First-principles data

rhombohedral lanthanum gallate in R-3c | vdW-DF3-opt2 | cell volume per atom 11.9 Å^3/atom [experimental value: volume 11.91 Å³/atom (diffraction)]